First-principles data

1. trigonal ordered In0.5Al0.5P (P3m1, trigonal), under 2 GPa: HSE06 volume 22.4 Å³ per atom
2. GaAlPAs (R3m), -2% uniaxial strain along [0001]: r2SCAN calculated smallest direct gap 1.502 eV
3. orthorhombic ordered AlP0.8Sb0.2 (Imm2, orthorhombic): LDA volume 21.4 Å³ per atom
4. tetragonal Sr2CuO4 (I4/mmm, tetragonal): HSE06 volume 13.0 Å³ per atom
5. monoclinic HfS3 (hafnium trisulfide) (P21/m, monoclinic), +1.5% uniaxial deformation along [010]: rVV10 (remark: without LO-TO splitting) highest zone-center phonon frequency 492 cm⁻¹ [expt.: unstrained HfS3 (monoclinic P2_1/m, P21/m): highest zone-centre phonon 524 cm⁻¹ (single crystal, 300 K, Raman)]
6. rhombohedral CsCP (R3m, rhombohedral): PBEsol+D3(BJ) volume 36.6 Å³ per atom
7. hexagonal Au2Ag3In (P-6m2, hexagonal): r2SCAN resistivity times mean free path, ρλ (along c) 12.51 10⁻¹⁶ Ω m²
8. tetragonal TaVIr6Al4 (I4/mmm, tetragonal), +2.4% uniaxial deformation along [001]: r2SCAN lowest optical phonon at the zone centre (negative if imaginary) 84.82 cm⁻¹
9. Nb2MoO8 (Cmm2): PET-OMat-S (machine-learned potential) volume 14.6 Å³ per atom
10. orthorhombic Ta2NbVN4 (Pmm2, orthorhombic): r2SCAN+SOC formation energy -1.29 eV per atom
11. orthorhombic BaSbAs (Cmmm, orthorhombic), under 4.5 GPa: LDA (remark: doubtful) density of states within about 0.2 eV of the Fermi level 0.289 states/eV per atom
12. Ti2TaMoNb2C6 (C2), -0.5% biaxial strain in the (001) plane: HSE06 calculated band gap 0.00 eV
13. triclinic MgCd4Se4S (P1, triclinic): PBEsol (remark: doubtful) static dielectric constant 10.0
14. trigonal In2Ga6Se7S (P3m1, trigonal), (0001) in-plane biaxial strain of -0.5%: r2SCAN+D3(BJ) (remark: without LO-TO splitting) highest zone-center phonon frequency 322 cm⁻¹
15. rhombohedral MgCd4S2Se3 (R3m, rhombohedral), -4.5% uniaxial deformation along [0001]: r2SCAN volume 26.4 Å³ per atom
16. monoclinic Cd2Hg2SeSTe2 (Pm, monoclinic): PBEsol volume 30.4 Å³ per atom